First-principles data

(10-10)-oriented Sc6RhAs2 surface (P-62m), 19.0 Å slab
functional: DFT-PBEsol
work function: 3.04 eV

MnFe2Ni4Ga (Amm2)
functional: DFT-r2SCAN
net moment: 1.53 μB/atom

MgLi3 (Pm-3m)
functional: DFT-HSE06
density of states within about 0.4 eV of the Fermi level: 0.351 states/eV per atom

Fe5Co4Ni (P4/m)
functional: DFT-PBEsol
energy of formation: 0.00 eV/atom

B2 RuSi, Au substitutional on Si, 1 out of 16
functional: DFT-HSE06
remark: doubtful
substitution energy: 3.33 eV

Mo2PtC (P-3m1), S substitutional on C, 1 out of 9
functional: SOGGA
remark: doubtful: it includes the strain energy of another functional's geometry
substitution energy: 1.85 eV

(100)-oriented Pd8SbSe2 surface (C2/m), 13.9 Å slab
functional: DFT-HSE06
remark: doubtful: it includes the strain energy of another functional's geometry
surface energy: 0.50 J/m2

TiTaCr4 (F-43m), Mn substitutional on Ti, 1 out of 4
functional: DFT-PBEsol
density of states within about 0.4 eV of the Fermi level: 0.815 states/eV per atom
spin polarisation near the Fermi level: 13.22 %
net spin moment of the cell: 3.882 μB
largest spin moment on one atom: 2.896 μB

Ti6PdSb2 (P31m), neutral vacant Ti site (13-fold site), calculated in a cell of 27 atoms
functional: DFT-r2SCAN
mean outward shift of the defect site's first shell of neighbours: -0.012 Å
largest shift of a host atom: 0.130 Å

(100)-oriented Co3Al2B2 surface (Cmmm), 5.8 Å slab
functional: BEEF-vdW
remark: doubtful: it includes the strain energy of another functional's geometry
surface energy: 2.77 J/m2

K2MgSnTe4 (I-42m), (100) surface, 12.8 Å film
functional: DFT-HSE06
surface energy: 0.16 J/m2

Mg2SiTe4 (I-42m), Ga substituting for Si, 1 in 8
functional: DFT-r2SCAN
lattice constant a: 6.605 Å
lattice constant c: 11.16 Å
mean distance from the doped site to its 4 nearest neighbours: 2.615 Å
change in volume per atom: 0.116 %

MoPt2 (Immm)
functional: DFT-PBEsol
volume: 14.9 Å³/atom
observed: volume 15.06 Å³/atom (diffraction)

TaFe4Zn (F-43m), Sc substitutional on Ta, 1 out of 4
functional: DFT-PBEsol
density of states within about 0.4 eV of the Fermi level: 0.778 states/eV per atom
spin polarisation near the Fermi level: -5.73 %
net spin moment of the cell: 22.41 μB
largest spin moment on one atom: 1.559 μB

CsPbInCl6 (P312), Sn substituting for In, 25% Sn
functional: DFT-HSE06
lattice constant a: 7.239 Å
lattice constant c: 7.548 Å
mean distance from the doped site to its 6 nearest neighbours: 2.631 Å
change in volume per atom: 0.692 %

(100)-oriented YAu2Ga2 surface (P4/nmm), 4.3 Å slab
functional: DFT-HSE06
remark: doubtful: the cells may differ in a second way, such as a distortion that only some of them made, so their differences needn't come from the stated change
density of states within about 0.2 eV of the Fermi level: 0.600 states/eV per atom

(111)-oriented Ca2RuH6 surface (Fm-3m), 16.4 Å slab
functional: DFT-HSE06
calculated smallest direct gap: 3.871 eV

rhombohedral LaAlO3 (R-3c), H substitutional on O, 1 out of 24
functional: DFT-r2SCAN
remark: doubtful: it includes the strain energy of another functional's geometry
substitution energy: 6.78 eV

VNi6In (P4/mmm), neutral N interstitial, vs. pure elements, 32 atoms/cell
functional: DFT-r2SCAN
defect formation energy: 0.35 eV

Ag2CuSnSe4 (I-42m), neutral Cu-on-Ag antisite, vs. pure elements, 32 atoms/cell
functional: r2SCAN+SOC
remark: doubtful: it includes the strain energy of another functional's geometry
defect formation energy: -0.21 eV

V2MoO6 (P4_2/mnm)
functional: vdW-DF-cx
remark: doubtful: it includes the strain energy of another functional's geometry
energy of formation: -2.35 eV/atom

FeNi4 (C2/m)
functional: MEAM (force field)
volume: 11.2 Å³/atom

(11-20)-oriented ZrCuSn surface (P-6m2), 6.6 Å slab
functional: vdW-DF2
density of states within about 0.2 eV of the Fermi level: 0.807 states/eV per atom

GeAs2 (Pbam), 2D slab, 1 ML
functional: HSE06+D3(BJ)
mean electron mass: 0.21 m_e

ZrTa5Mo6 (C2/m), neutral Ta vacancy (site 3 of 3), 24-atom cell, from the pure elements
functional: DFT-HSE06
remark: doubtful: it includes the strain energy of another functional's geometry
defect formation energy: 5.28 eV

Cs2Sr2AsSb (P4mm), neutral native Sr interstitial, vs. pure elements, 24 atoms/cell
functional: mBEEF
remark: doubtful: it includes the strain energy of another functional's geometry
defect formation energy: 2.07 eV

Ti2Si2MoC5 (P3m1), Hf substitutional on Ti (site 1 of 2), 1 out of 8
functional: DFT-PBEsol
density of states within about 0.4 eV of the Fermi level: 0.300 states/eV per atom

InGa3Al2As6 (P1), neutral native As interstitial, calculated in a cell of 24 atoms
functional: DFT-HSE06
remark: doubtful
net spin moment of the cell: 0.000 μB
largest spin moment on one atom: 0.000 μB

MgMn2O4 (Fddd)
functional: MS-PBEl
largest spin moment on one atom: 3.635 μB

MgGa12 (Im-3), (001) surface, 3.9 Å film
functional: DFT-HSE06
calculated band gap: 0.00 eV

Cd2ZnSeTe2 (P3m1), Br substituting for Se (next to 3 Cd and 1 Zn), 1 in 6
functional: SCAN0
calculated widest gap near the Fermi level: 0.876 eV
calculated gap between filled and empty levels: 0.000 eV

(100)-oriented ScZrIn surface (I4mm), 8.2 Å slab
functional: r2SCAN+D3(BJ)
work function: 3.03 eV